With PBE, we obtain for ScNiP in #62 a formation energy of -1.21 eV per atom.
With PBE, we obtain for Cd2AlIn3O8 in #166 (ε_biax = +3.6% in the (0001) plane, all other strains zero) an avg. in-plane stress (+ = tension) of 9.667 GPa.
With rSCAN, we obtain for LiRhPtBi in #216 (pressurized to 9 GPa) (remark: doubtful: the average over energy may be far from the value at the Fermi level itself, and can even change the other way) a DOS within ~0.2 eV of E_F of 0.819 states/eV per atom.
Calculations on SbGaPAs in #25 with PBEsol yield a theoretical band gap of 0.00 eV.
With PBEsol, we obtain for spinel ZnIn2O4 in Fd-3m a cell volume per atom of 12.7 Å³ per atom.
Calculations on BiScO3 in R3c (on the lattice of BiFeO3) with PET-OMat-S (machine-learned potential) (remark: without LO-TO splitting) yield a highest optical phonon frequency at Γ of 696 cm^-1.
With PBEsol, we obtain for Cd4CuGaO6 in #10 (pressurized to 1.5 GPa) a cell volume per atom of 11.9 Å³ per atom.
With LAK, we obtain for NaMgBO3 in #15 (remark: doubtful: it includes the strain energy of another functional's geometry) a formation energy of -2.68 eV per atom.
Calculations on ordered PdGe0.5Si0.5 in #31 ((010) in-plane biaxial strain of -1%) with PBEsol yield a theoretical band gap of 0.00 eV.
Calculations on SnGe2SiO8 in #44 (pressurized to 8 GPa) with mBJ yield an effective mass of electrons of 0.34 m₀.
Calculations on ordered Mg0.5Zn0.5Se in #115 (ε_biax = +1% in the (100) plane, all other strains zero) with PBE yield a lowest optical phonon frequency at Γ (imaginary shown as negative) of 71.91 cm^-1.
Calculations on CuPt-type In0.5Ga0.5P ((0001) in-plane biaxial strain of +1%) with PBE (remark: without LO-TO splitting) yield a highest optical phonon frequency at Γ of 335 cm^-1. In the lab, unstrained In0.5Ga0.5P (alloy, F-43m) shows a highest zone-centre phonon of 372 cm⁻¹ (infrared transmission).
With LDA, we obtain for CO2 in #136 a lowest optical phonon frequency at Γ (imaginary shown as negative) of -577.1 cm^-1.
With PBE+D3(BJ), we obtain for ordered WS1.5Te0.5 in #156 (ε_[1-100] = -3.6%, uniaxial) a hole conductivity effective mass (directional harmonic mean) of 0.871 m₀, a strain energy of 18.14 meV atom⁻¹ and a uniaxial normal stress (compression negative) of -8.667 GPa.
With PBEsol, we obtain for CsCrF3 in #12 a formation energy of -2.40 eV per atom.
Calculations on rock salt LiI (pressurized to 1 GPa) with r2SCAN yield a theoretical lowest direct band-gap energy E_dir of 5.311 eV. In experiments on LiI (rock salt, Fm-3m) at ambient pressure, the band gap is 6.1 eV (mostly low-temperature values).